Simulation summary

We ran PET-OMat-S (machine-learned potential) on CdAlAsSe [R3m, no. 160] (-1% biaxial strain parallel to (0001)) and found that its volume per atom is 26 Å³ per atom.

Experimentally, ZrPd3 (P63/mmc) has a volume of 15.74 Å³/atom (diffraction). We ran EAM (force field) on ZrPd3 [Pm-3m, no. 221] and found that its volume per atom is 17 Å³ per atom.

When BaSr2GaO [P4/mmm, no. 123] is calculated with optB86b-vdW, the volume per atom is 28 Å³ per atom.

We ran DFT-HSE06 on Au2HgGeTe4 [I-42m, no. 121] (+0.5% [100] uniaxial strain) and found that its volume per atom is 32 Å³ per atom.

We ran AM05 on MoPt3 [I4/mmm] and found that its volume per atom is 15 Å³ per atom.

When Na2ThP2 [P-3m1, no. 164] (+3% [0001] uniaxial strain) is calculated with DFT-PBEsol, the volume per atom is 24 Å³ per atom.

We ran EAM (force field) on AuAg4 [I4/m, no. 87] and found that its volume per atom is 17 Å³ per atom.

We ran DFT-r2SCAN on AgZnGaSe3 [Cm] and found that its volume per atom is 24 Å³ per atom.

When ZnAl2GeN4 [I-42m, no. 121] is calculated with DFT-r2SCAN, the volume per atom is 11 Å³ per atom.

When vacancy-ordered double perovskite Cs2HfCl6 is calculated with DFT-r2SCAN, the volume per atom is 32 Å³ per atom.

When Au4Al2Sn3BiSb2 [I-42m, no. 121] is calculated with r2SCAN+SOC, the volume per atom is 24 Å³ per atom.

Experiment gives MnSe2 (Pa-3) a volume of 22.02 Å³/atom (diffraction). When 1T-MnSe2 [P-3m1, no. 164] is calculated with rVV10, the volume per atom is 21 Å³ per atom.